Simulation summary

An isolated sheet of Ti2Sn2S7Se was studied in PBEsol, where its theoretical band gap equals 0.00 eV.
Within LDA, zinc gallium aluminum oxide (Zn2GaAl3O8) (#8) ((010) plane strained biaxially by -3%) is found to have a theoretical band gap of 2.61 eV.
Within PBE0@PBE, GeBi3SbTe7 (#156) is found to have a theoretical band gap of 1.07 eV.
Within PBE, niobium zirconium nitride (Nb2ZrN3) (#139) is found to have a theoretical band gap of 0.00 eV.
Within PBE0@PBE, zirconium tungsten oxide (ZrWO5) (#107) is found to have a theoretical band gap of 3.86 eV.
scandium aluminum nitride (Sc5AlN6) (#10) was studied in PBEsol (remark: doubtful: the gap is so narrow that the bands may be crossed or inverted), where its theoretical band gap equals 0.05 eV.
AlBN2 (#187) (at a pressure of 4 GPa) was studied in PBEsol0, where its theoretical band gap equals 3.79 eV.
ordered MoS1.5Se0.5 (#156) was studied in HSE06@PBE, where its theoretical band gap equals 1.18 eV. Experiment gives MoS1.5Se0.5 (alloy, P63/mmc) an optical gap of 1.79 eV (1 layer, photoluminescence).
Se (selenium) (#221) ((001) plane strained biaxially by +3.6%) was studied in PBEsol, where its theoretical band gap equals 0.00 eV. In experiments on unstrained Se (hexagonal, P3121), the band gap is 1.79 eV (polycrystal, 298 K, indirect, from fit to absorption edge, photovoltaic absorption edge).
An isolated sheet of SnSe2 (tin diselenide) was studied in HSEsol, where its theoretical band gap equals 1.38 eV.
Within PBE, magnesium zinc oxide (Mg2ZnO3) (#156) (P3m1 atomic arrangement with 17% mixed pairs) is found to have a theoretical band gap of 1.82 eV.
Sb2GeO5 (#36) ([100]–[001] shear strain: +0.75%) was studied in PBEsol, where its theoretical band gap equals 2.19 eV.
Within LDA, CrN (chromium nitride) (#139) ((001) plane strained biaxially by +1%) is found to have a theoretical band gap of 0.00 eV.
ordered Hf0.25Ti0.75O2 (#65) ((100) plane strained biaxially by +3%) was studied in PBE, where its theoretical band gap equals 1.88 eV.
PtTe2 (P-3m1) (+3% uniaxial strain along [0001], other dimensions held) was studied in LDA, where its theoretical band gap equals 0.00 eV. In the lab, PtTe2 (layered 1T, P-3m1) shows a band gap of 0.5 eV (monolayer, scanning tunneling spectroscopy).
calcium zinc oxide (CaZnO2) (#156) was studied in HSE06, where its theoretical band gap equals 2.99 eV.
Within rev-vdW-DF2, graphite (carbon) (#194) ((0001) plane strained biaxially by -1.6%) is found to have a theoretical band gap of 0.00 eV. In the lab, unstrained C (graphite, P63/mmc) shows a band gap of 0.0 eV (0 K).
zinc-blende AlP (F-43m) was studied in HSE06, where its theoretical band gap equals 2.30 eV. In experiments on it, the band gap is 2.45 eV (300 K, indirect).
cubic LaAlO3 (Pm-3m) (-0.75% biaxial strain in the (001) plane) was studied in PBE, where its theoretical band gap equals 3.40 eV. Experimentally, unstrained LaAlO3 (amorphous) has a band gap of 5.6 eV.
In4As3N (#215) was studied in LAK, where its theoretical band gap equals 0.00 eV.
Within GW (G0W0 from PBE), ordered SnS0.5Se0.5 (#31) is found to have a theoretical band gap of 1.00 eV.
Within HSE06@PBE, MgSnZn2O4 (P-42m) (+1.6% uniaxial strain along [001]) (remark: doubtful: the step to a band edge, which was taken from another method's bands, may not hold here) is found to have a theoretical band gap of 1.46 eV.
Within HSE06@PBE, tin silicide (SnSi5) (#36) is found to have a theoretical band gap of 0.77 eV.
Within PBEsol, CuCo2Ni intermetallic (#166) is found to have a theoretical band gap of 0.00 eV.
Within PBE, barium strontium titanium oxide (Ba2SrTi3O9) (#156) is found to have a theoretical band gap of 2.42 eV.
Within LAK, tetragonal SrHfO3 (I4/mcm) is found to have a theoretical band gap of 4.89 eV. In the lab, SrHfO3 (cubic perovskite, Pm-3m) shows a band gap of 6.1 eV.
cadmium zinc vanadium oxide (CdZnV2O7) (#5) was studied in HSE03, where its theoretical band gap equals 3.42 eV.
Within PBE0@PBE, Ga4TeSe2S (#156) is found to have a theoretical band gap of 1.97 eV.
Within PBE+D3, LiAg2 intermetallic (#164) is found to have a theoretical band gap of 0.00 eV.
ordered Sn0.5Ge0.5S2 (#10) ([010]–[001] shear strain: +4.5%) was studied in TASK, where its theoretical band gap equals 1.29 eV.
thallium telluride (Tl5Te3) (#140) (biaxially strained by +2% in the (100) plane, cell otherwise fixed) was studied in PBEsol, where its theoretical band gap equals 0.00 eV. Measurements on unstrained Tl5Te3 (body-centered tetragonal, I4/mcm) find a band gap of 0 eV (a metal, no gap).
hafnium niobium oxide (HfNbO4) (#59) was studied in r2SCAN, where its theoretical band gap equals 0.00 eV.